First-principles data

At the GLLB-SC level, ordered Ba$_{0.5}$Sr$_{0.5}$TiO$_{3}$ in P4/mmm (+2.4% isotropic strain within the (100) plane) shows a mean electron mass of 0.84 m_e. At the GW (G0W0 from PBE) level, alpha-quartz O$_{2}$Si in P3$_{1}$21 (uniaxially strained by +2% along [0001]) shows a calculated smallest direct gap of 9.152 eV. Experimentally, unstrained O2Si (P42/mnm) has an optical gap of 8.75 eV (single crystal, 290 K, optical absorption threshold). According to PET-OMat-S (machine-learned potential), HfSi$_{8}$V$_{3}$ in Amm2 (uniaxially strained by +0.75% along [001]) has an energy relative to the unstrained cell of 0.392 meV/atom and a uniaxial stress, positive in tension of 1.182 GPa. At the rev-vdW-DF2 level, HLiO in P4/nmm (-2% isotropic strain within the (001) plane) shows a volume of 8.6 Å³/atom. As measured, unstrained HLiO (P4/nmm) has a volume of 9.08 Å³/atom (diffraction). According to PBE, Sn2GeSi5 in Pm (remark: doubtful: it includes the strain energy of another functional's geometry) has an energy of formation of 0.15 eV/atom. According to PBE+U, K4CuFeF8 in P4/mmm has a net moment of 0.36 μB/atom. At the PBEsol level, GaLuO$_{3}$ in P6$_{3}$/mmc (uniaxially strained by -3.6% along [1-100]) shows a lowest optical phonon at the zone centre (negative if imaginary) of 70.54 cm⁻¹. At the PBEsol level, Cd2STe in R3m (+3% uniaxial strain along [1-100]) shows a volume of 29.5 Å³/atom.